DFT results

r²SCAN gives Li<sub>2</sub>Ga (space group Cmcm) (-1% strain applied along the [010] axis) a volume of 15.2 Å³ per atom. In experiments on unstrained Li2Ga (Cmcm), the volume is 15.83 Å³/atom (diffraction). GGA-PBEsol gives Pb<sub>2</sub>SnS<sub>3</sub> (space group Imm2) a volume of 25.1 Å³ per atom. HSE gives YTiNO<sub>2</sub> (space group I2<sub>1</sub>2<sub>1</sub>2<sub>1</sub>) a volume of 11.4 Å³ per atom. HSE06+D3 gives IrSF (space group P3m1) (external pressure of 4 GPa) a volume of 14.5 Å³ per atom. GGA-PBEsol predicts that CoPt2NiSi2 (space group R3m) has a volume of 13.4 Å³ per atom. BEEF-vdW gives Hf<sub>3</sub>VC<sub>4</sub> (space group I4/mmm) a volume of 11.7 Å³ per atom. PET-MAD-S 1.6 (machine-learned potential) predicts that Zn3HgW2O8 (space group P1) (+2.4% uniaxial strain along [001]) has a volume of 14.2 Å³ per atom. PET-OMAD-S (machine-learned potential) gives ordered ZrTaSi<sub>0.5</sub>Ge<sub>0.5</sub> (space group Imma) ((001) biaxial strain, ε = -1%) a volume of 17.8 Å³ per atom. r²SCAN predicts that Lu<sub>2</sub>TiNbGe<sub>2</sub> (space group P-4m2) has a volume of 20.0 Å³ per atom. r²SCAN gives full-Heusler NbNi<sub>2</sub>Sn a volume of 14.5 Å³ per atom. When it is measured, the volume is 14.58 Å³/atom (diffraction). GFN1-xTB (tight binding) gives Ge (space group Ia-3) a volume of 22.6 Å³ per atom. In experiments on Ge (Fd-3m), the volume is 22.64 Å³/atom (298 K, diffraction). r2SCAN+SOC gives V<sub>3</sub>Ru (space group Immm) a volume of 13.2 Å³ per atom. optB86b-vdW predicts that Na<sub>2</sub>YInO<sub>4</sub> (space group P2/m) has a volume of 13.2 Å³ per atom. PET-OMat-S (machine-learned potential) predicts that ZnAlAsTe (space group R3m) has a volume of 26.3 Å³ per atom. EAM (force field) predicts that Pt<sub>5</sub>Pd (space group Cmmm) has a volume of 15.0 Å³ per atom. vdW-DF2 predicts that Ni6FeSb (space group Cmmm) has a volume of 13.1 Å³ per atom.